Simulation summary

Crystal & Space group & Case & Functional & Result & measured \\
\hline
OsIr$_7$ & Fm$\bar{3}$m & - & DFT-r2SCAN & calculated energy gap 0.00 eV & - \\
Ag$_2$ZnSiSe$_4$ & Pmn2$_1$ & - & DFT-HSE06 & calculated energy gap 1.61 eV & - \\
Cd$_2$Ge & Fm$\bar{3}$m & - & MS0 & electronic density of states near the Fermi level (within about 0.2 eV) 0.234 states/eV per atom; Fermi velocity averaged over the Fermi surface 9.978 10⁵ m/s & - \\
AgAlSnS$_4$ & I$\bar{4}$ & -0.8% equibiaxial strain in (001) & DFT (LDA) & calculated minimum vertical band gap 1.540 eV & - \\
Bi$_3$S$_3$O$_2$ & I4/mmm & - & HSE06+D3(BJ) & calculated minimum vertical band gap 0.764 eV & - \\
MnHfF$_6$ & P$\bar{1}$ & - & DFT-PBEsol & magnetization M 0.00 μB per atom & - \\
RbGaBr$_6$ & P1 & - & DFT-r2SCAN & lowest Γ-point phonon frequency excluding acoustic modes (imaginary reported as negative) 17.37 cm-1 & - \\
CuAlCOCl$_4$ & P$\bar{1}$ & -0.5% uniaxial strain parallel to [100] & r2SCAN+D3(BJ) & cell parameter a 6.658 Å; lattice parameter b 6.913 Å; unit cell dimension c 8.493 Å; density ρ 2.362 g/cm³; mean NN distance 1.847 Å; shortest Cu–X distance (X in the first shell) 1.801 Å & CuAlCOCl4 (P-1): a = 6.875, b = 7.009, c = 8.736 Å (single crystal, 298 K, single-crystal X-ray diffraction, on the paper's own axes) \\
ordered KI$_{0.25}$Cl$_{1.75}$ & P1 & - & DFT-r2SCAN & V/N 34.6 Å^3/atom & - \\
CoAlGe & P4/nmm & +1% equibiaxial strain in (110) & DFT-PBEsol & V/N 14.0 Å^3/atom & - \\
antiperovskite La$_3$AlC & - & - & DFT-PBEsol & V/N 27.0 Å^3/atom & - \\
ordered Zn$_{0.5}$Cd$_{0.5}$S$_{0.25}$Se$_{0.5}$Te$_{0.25}$ & Amm2 & - & DFT-HSE06 & V/N 26.5 Å^3/atom & - \\
YFe$_2$Zn & R3m & - & PBEsol+SOC & magnetization M 0.63 μB per atom & - \\
SnGe2Si5 & P-42m & +2% uniaxial strain along [001] & DFT-PBEsol & V/N 22.4 Å^3/atom & - \\
InAsS$_4$ & I$\bar{4}$ & - & DFT-r2SCAN & cell parameter a 5.839 Å; unit cell dimension c 9.299 Å; density ρ 3.332 g/cm³; mean NN distance 2.230 Å & - \\
TlHF$_2$ & R$\bar{3}$m & +1% uniaxial strain parallel to [0001] & DFT-r2SCAN & mean lateral strain ε$_{lat}$ -0.517 % & - \\